Calculated properties

r²SCAN+rVV10 predicts that HfPtSe6Te (space group No. 1) has a ρ_calc of 6.68 g/cm^3, an E_hull (compound itself excluded from the hull) of 35 meV per atom and an E_coh per atom of 4.14 eV atom⁻¹.

r²SCAN+U+rVV10 gives CoO3Sb (space group No. 7) a largest local moment of 2.59 μB, a magnetisation μ0M of 0.00 T and a min(E_non-FM) − EFM of -11 meV per magnetic atom.

r²SCAN+rVV10 predicts that Cd4Cl4CuH3O4 (space group No. 156) has a ρ_calc of 4.89 g/cm^3, an E_hull (compound itself excluded from the hull) of 56 meV per atom and an E_coh per atom of 3.28 eV atom⁻¹.

HSE06 gives B3IN3Sb2Te (space group No. 155) a computed band gap of 1.23 eV.

r2SCAN gives YRu2O5 (space group Pnma) a ρ_calc of 6.95 g/cm^3, an E_coh per atom of 5.81 eV atom⁻¹ and a N(EF) of 0.231 per eV per atom.

r²SCAN+rVV10 gives CdO3Sr2 (space group No. 164) a ρ_calc of 6.03 g/cm^3, an E_hull (compound itself excluded from the hull) of 19 meV per atom and an E_coh per atom of 4.74 eV atom⁻¹.

r2SCAN predicts that CoNi5Si4 (space group No. 11) (remark: the magnetic order is undecided) has a magnetic moment of 0.00 μ_B/atom.

r²SCAN+rVV10 gives In2Ge2S3 (space group P2221) a magnetic moment of 0.00 μ_B/atom.

G₀W₀@r²SCAN gives AcS2 (space group P4/mbm) a smallest direct quasiparticle gap from G0W0 on top of r2SCAN of 1.89 eV and a difference between the direct and fundamental band gaps (G0W0 from r2SCAN) of 0.07 eV.

r2SCAN gives MgSe3Zn2 (space group No. 36) a ρ_calc of 4.54 g/cm^3, an E_hull (compound itself excluded from the hull) of 12 meV per atom and an E_coh per atom of 3.09 eV atom⁻¹.

r2SCAN gives Ca2O4Si (space group No. 33) a V/N of 12.9 Å³ per atom. In experiments on Ca2O4Si (P21/c), the volume is 12.32 Å³/atom (diffraction).

r2SCAN gives B2Co3Ti (space group No. 191) a ρ_calc of 7.10 g/cm^3, an E_coh per atom of 5.58 eV atom⁻¹ and a N(EF) of 0.437 per eV per atom.

r2SCAN predicts that Ge5Ti (space group No. 51) has a largest local moment of 0.47 μB, a magnetisation μ0M of 0.00 T, an absolute spin polarisation at the Fermi level of 0.00 % and a min(E_non-FM) − EFM of -4 meV per magnetic atom.

r²SCAN+rVV10 predicts that CrO5Ru (space group No. 14) has a magnetic moment of 0.00 μ_B/atom.

r²SCAN+U gives CrF2MnO (space group No. 10) a ρ_calc of 4.42 g/cm^3 and an E_hull (compound itself excluded from the hull) of 102 meV per atom.

r2SCAN gives NiSi (space group No. 191) (remark: the magnetic order is undecided) a largest local moment of 0.09 μB, a magnetisation μ0M of 0.06 T and an absolute spin polarisation at the Fermi level of 11 %.